Formula	Space group	Case	observed	Theory	Remark	Result
LuYO3	P2/m	-	-	r²SCAN0	-	calculated band gap 6.81 eV
SrLaAg2Sb2	P-3m1	-	-	GGA-PBEsol	doubtful	Drude plasma energy (along c) 1.586 eV; resistivity times mean free path, ρλ (along c) 70.66 10⁻¹⁶ Ω m²
DyAg3Ga2	P6/mmm, #191	on the lattice of DyCu3Ga2	-	r²SCAN	-	calculated band gap 0.00 eV
Cu2CdGeS2Te2	Fmm2, #42	-	-	PET-OMat-S (machine-learned potential)	-	shear modulus (Hill average) 21.39 GPa; Young's modulus (Hill average) 56.62 GPa; Poisson's ratio (Hill average) 0.323; longitudinal speed of sound in a polycrystal 3.923 km/s; transverse speed of sound in a polycrystal 2.005 km/s; elastic Debye temperature 229.8 K
ordered Hg0.6Zn0.4Te	I-4m2, #119	-	-	r²SCAN	-	volume 32.6 Å³ per atom
Cu2GaAlSeS3	P1, #1	-	-	GGA-PBEsol	-	formation energy -0.68 eV per atom
V2Co3Al	P4/mmm	-	-	v2-sregTM	-	magnetic moment 0.69 μB per atom
ZrCu2Ga	P63/mmc, #194	on the lattice of ZrCu2Sn	-	GGA-PBEsol	-	phonon-limited resistivity at 300 K 50.5 μΩ cm
CN	Pnnm	-	-	HSE	-	calculated smallest direct gap 6.068 eV
Hf3InN	Pm-3m	-	-	GGA-PBEsol	without LO-TO splitting	highest zone-center phonon 498 cm⁻¹
SrTa2O6	C2/m, #12	+3.6% shear strain between [100] and [010]	unstrained SrTa2O6 (phase not stated): static permittivity = 110	GGA-PBEsol	-	static dielectric constant 13.0
Mn2Fe3	Fmmm, #69	-	-	MEAM (force field)	-	volume 12.0 Å³ per atom
CuAl3As2Se2	P-4m2, #115	-	-	DFT-LDA	-	electron effective mass 0.13 electron masses
MgInAlO4	R3m, #160	+2% uniaxial strain along [0001]	-	r²SCAN	-	lattice constant a 3.262 Å; lattice constant c 25.61 Å; density 4.859 g/cm³; mean distance to the nearest neighbour 1.952 Å; shortest distance from Al to its first shell of neighbours 1.878 Å; longest distance from Al to its first shell of neighbours 1.883 Å
CuAlCOCl4	P-1	-0.5% uniaxial strain along [100]	unstrained CuAlCOCl4 (P-1): volume = 24.41 Å³/atom (298 K, diffraction)	DFT-LDA	-	volume 21.0 Å³ per atom
BaSr3Mg2Sb2As2	Cm, #8	-	-	MS1	doubtful	electron effective mass 0.38 electron masses
Al2B5N6P	R3m, #160	+3% biaxial strain in the (0001) plane	-	PET-OMat-S (machine-learned potential)	without LO-TO splitting	highest zone-center phonon 1163 cm⁻¹
BaAu2Ga2	I4/mmm, #139	-	-	r²SCAN	-	volume 23.2 Å³ per atom
Ba2LaNbO6	I4/m, #87	+0.8% uniaxial strain along [100]	unstrained Ba2LaNbO6 (C2/m): volume = 16.10 Å³/atom (diffraction)	GGA-PBEsol	-	volume 15.8 Å³ per atom
LaHfCu2	P4/mmm, #123	-	-	HISS	-	calculated band gap 0.00 eV
Ti3Ta3Si4	Amm2	-	-	GGA-PBEsol	without LO-TO splitting	highest zone-center phonon 483 cm⁻¹
Ag4Au2TaNbS8	P-4m2	-1% biaxial strain in the (001) plane	-	RS-DDH	-	calculated band gap 2.62 eV
TaPt3	Pm-3m, #221	-	TaPt3 (Pmmn): volume = 15.39 Å³/atom (diffraction)	r²SCAN+SOC	-	volume 15.6 Å³ per atom
AgAlSnS4	I-4	-	-	PET-OMat-S+D3(BJ) (machine-learned potential)	-	lowest optical phonon at the zone centre (negative if imaginary) 50.03 cm⁻¹; mean lattice thermal conductivity at 300 K 2.252 W/(m K); lattice thermal conductivity across the c axis at 300 K 2.248 W/(m K); lattice thermal conductivity along the c axis at 300 K 2.261 W/(m K); mean lattice thermal conductivity at 300 K with a single isotope of each element 2.276 W/(m K)
CuZnInSe3	Cm, #8	-	-	GGA-PBEsol	without LO-TO splitting	highest zone-center phonon 226 cm⁻¹
PdSe2	Pnnm, #58	-	-	GGA-PBEsol	-	density of states within about 0.2 eV of the Fermi level 0.537 states/eV per atom; Drude plasma energy (mean over directions) 4.296 eV; resistivity times mean free path, ρλ (mean over directions) 14.44 10⁻¹⁶ Ω m²
RbAgC2	P4/mmm, #123	-	highest zone-centre phonon = 1961 cm⁻¹ (powder, Raman)	r²SCAN	without LO-TO splitting	highest zone-center phonon 2012 cm⁻¹
SrNiTeO6	P312, #149	-	-	PBEsol+U	-	mean electronic relative permittivity 5.323; long-wavelength refractive index (mean over directions) 2.307
MgBe2SeS2	Cc, #9	-2.4% uniaxial strain along [001]	-	PBE0-1/3+SOC	-	calculated band gap 4.77 eV
Sr2CuO3	Immm	-1% biaxial strain in the (010) plane	-	PET-OMAD-S (machine-learned potential)	without LO-TO splitting	highest zone-center phonon 503 cm⁻¹
Ti3Mn	Immm, #71	-	-	PET-OMAD-S (machine-learned potential)	-	lowest optical phonon at the zone centre (negative if imaginary) 155.0 cm⁻¹
tetragonal Pt2Si	-	-	-	r²SCAN	-	density of states within about 0.2 eV of the Fermi level 0.236 states/eV per atom; mean Fermi velocity 11.12 10⁵ m/s; Drude plasma energy (mean over directions) 7.427 eV; Drude plasma energy (in the basal plane) 6.201 eV; Drude plasma energy (along c) 9.411 eV; resistivity times mean free path, ρλ (mean over directions) 10.81 10⁻¹⁶ Ω m²